Calculated properties

According to PET-OMat-S (machine-learned potential), MnFe3Pt4 (space group I4/mmm) (remark: not the ground state) has a lowest optical phonon frequency at Γ (imaginary shown as negative) of 67.36 cm⁻¹.

At the BLYP level, Mg2ZnO3 (space group P-3m1) (under biaxial strain of +2% in the (0001) plane, other dimensions fixed) shows a calculated Eg of 2.14 eV.

At the MACE-MPA-0 (machine-learned potential) level, rutile NiF2 (space group P42/mnm) (+1.6% isotropic strain within the (001) plane) shows a lowest optical phonon frequency at Γ (imaginary shown as negative) of 72.01 cm⁻¹.

According to MACE-MPA-0+D3(BJ) (machine-learned potential), 3R-WS2 (space group R3m) (+1% uniaxial strain along [0001]) has a volume of 17.8 Å³ per atom. Measurements on unstrained WS2 (R3m) find a volume of 17.74 Å³/atom (diffraction).

According to PBEsol, Ti3Ta3Al2C4 (space group P3m1) has a volume of 12.7 Å³ per atom.

According to PBE, Sr2SbVO6 (space group Pm) (-2% uniaxial strain along [100]) has a volume of 16.2 Å³ per atom.

At the GFN1-xTB (tight binding) level, SnGe (space group P63/mmc) (remark: doubtful: it relaxed to a cell whose proportions differ from the given one's by over 8%) shows a lowest optical phonon frequency at Γ (imaginary shown as negative) of 103.0 cm⁻¹.

According to LDA, In2GaP3 (space group Cm) (Cm-ordered) has a calculated Eg of 0.72 eV.

At the SevenNet-0 (machine-learned potential) level, Mn6SiSnC2 (space group P4/mmm) (remark: without LO-TO splitting) shows a maximum zone-center phonon frequency (no LO-TO splitting) of 624 cm⁻¹.

According to PBEsol, LaAl3C3 (space group P63/mmc) (-2.4% isotropic strain within the (0001) plane) has a lattice parameter a of 3.390 Å, a length of lattice vector c of 18.02 Å, a D_calc of 4.739 g/cm³, an average nearest-neighbor distance ⟨dNN⟩ of 2.108 Å, a smallest first-neighbour distance of carbon of 1.957 Å and a maximum first-shell bond length around carbon of 2.072 Å.

According to PET-MAD-S 1.6 (machine-learned potential), Sn2Si3CGe4 (space group R3m) has an isotropic shear modulus μ (Hill approximation) of 31.28 GPa, a Young's modulus (Voigt–Reuss–Hill average) of 81.81 GPa, a stiffness matrix element C11 of 102.5 GPa, a stiffness matrix element C12 of 56.38 GPa, a stiffness matrix element C13 of 40.51 GPa and a stiffness matrix element C33 of 164.4 GPa.

According to LDA, α-MoB2 (space group P6/mmm) has a DOS within ~0.2 eV of EF of 0.465 states/eV per atom and an average Fermi velocity of 6.766 10⁵ m/s.

According to PET-OMat-S+D3(BJ) (machine-learned potential), Mo4S5Se3 (space group P3m1) (+2.4% isotropic strain within the (0001) plane) has an energy relative to the unstrained structure of 15.34 meV per atom and an average in-plane normal stress (+ tensile, − compressive) of 5.491 GPa.

At the SevenNet-0 (machine-learned potential) level, LiSbF4 (space group R-3m) shows a lowest optical phonon frequency at Γ (imaginary shown as negative) of -173.4 cm⁻¹.

At the MACE-MPA-0 (machine-learned potential) level, Zr4AgCu (space group C2/m) (+2.25% isotropic strain within the (010) plane) shows a volume of 21.0 Å³ per atom.

At the PBEsol level, InGa2AlP4 (space group Cm) shows a D_calc of 3.923 g/cm³, an average nearest-neighbor distance ⟨dNN⟩ of 2.378 Å, a lattice parameter a of 14.54 Å, a lattice constant b of 3.916 Å, a length of lattice vector c of 6.790 Å and a conventional-cell β of 117.5 deg.

According to PBEsol, WSiC2 (space group P3m1) (at p = 8 GPa) has a lattice parameter a of 3.058 Å, a length of lattice vector c of 21.87 Å, a D_calc of 8.848 g/cm³ and an average nearest-neighbor distance ⟨dNN⟩ of 1.919 Å.

At the MACE-MPA-0 (machine-learned potential) level, CdSnO3 (space group C2/m) (+0.8% isotropic strain within the (100) plane) shows a volume of 14.2 Å³ per atom.

According to PBEsol, YSc2F9 (space group Cmmm) has a lowest optical phonon frequency at Γ (imaginary shown as negative) of -62.11 cm⁻¹, a mean clamped-ion dielectric constant of 2.155 and a static refractive index n(0) averaged over directions of 1.468.

According to PET-OMAD-S (machine-learned potential), WC (space group F-43m) has an E_f of 0.54 eV/atom. When WC (α, P-6m2) is measured, the formation enthalpy is -9.67 kcal/mol (298.15 K).

According to LDA, Pb3S2Te (space group I4/mmm) (under uniaxial strain of -0.5% in the [001] direction) has a lattice parameter a of 4.283 Å, a length of lattice vector c of 17.93 Å, a D_calc of 8.210 g/cm³, an average nearest-neighbor distance ⟨dNN⟩ of 2.906 Å, a smallest first-neighbour distance of lead of 2.858 Å and a maximum first-shell bond length around lead of 3.134 Å.

At the r2SCAN+D3(BJ) level, SiBr3 (space group C2/m) shows a lattice parameter a of 6.611 Å, a lattice constant b of 11.43 Å, a length of lattice vector c of 7.470 Å, a D_calc of 3.315 g/cm³, an average nearest-neighbor distance ⟨dNN⟩ of 2.202 Å and a conventional-cell β of 108.0 deg. In experiments on it, a = 6.633, b = 11.438, c = 7.507 Å (single crystal, 173 K, single-crystal X-ray diffraction, on the paper's own axes).

At the WC level, PbF2 (space group Fm-3m) shows a lowest optical phonon frequency at Γ (imaginary shown as negative) of 117.6 cm⁻¹.

At the PBEsol+D3 level, wurtzite GaAs (space group P63mc) shows a lowest optical phonon frequency at Γ (imaginary shown as negative) of 50.18 cm⁻¹.

According to PBEsol, B2Al2N3P (space group Pm) has a calculated Eg of 1.13 eV.

At the PET-OMat-S (machine-learned potential) level, Co2Pd (space group P-3m1) shows an E_f of 0.07 eV/atom.

At the MACE-MPA-0 (machine-learned potential) level, MgZn2Se3 (space group P3m1) shows an isotropic shear modulus μ (Hill approximation) of 22.12 GPa, a Young's modulus (Voigt–Reuss–Hill average) of 58.19 GPa, a stiffness matrix element C11 of 88.95 GPa, a stiffness matrix element C12 of 37.63 GPa, a stiffness matrix element C13 of 30.69 GPa and a stiffness matrix element C33 of 96.23 GPa.

According to Tersoff (force field), wurtzite SiGe (space group P63mc) (-0.75% uniaxial strain along [1-100]) (remark: without LO-TO splitting) has a maximum zone-center phonon frequency (no LO-TO splitting) of 452 cm⁻¹. Experiment gives Si0.5Ge0.5 (diamond-type random alloy, Fd-3m) a highest zone-centre phonon of 490 cm⁻¹ (film, 300 K, Raman scattering).

According to PET-OMAD-S+D3(BJ) (machine-learned potential), NaLiSe (space group F-43m) has a volume of 20.9 Å³ per atom.

According to PBEsol, Ba2BiTaS6 (space group Fm-3m) (remark: without LO-TO splitting) has a maximum zone-center phonon frequency (no LO-TO splitting) of 446 cm⁻¹.

At the PET-OMat-S (machine-learned potential) level, wurtzite AlSb (space group P63mc) (-2.25% uniaxial strain along [0001]) (remark: without LO-TO splitting) shows a maximum zone-center phonon frequency (no LO-TO splitting) of 318 cm⁻¹. When unstrained AlSb (F-43m) is measured, the highest zone-centre phonon is 319 cm⁻¹ (infrared reststrahlen reflectivity).

According to PBE, TiTaMo4 (space group Amm2) has a DOS within ~0.2 eV of EF of 0.651 states/eV per atom.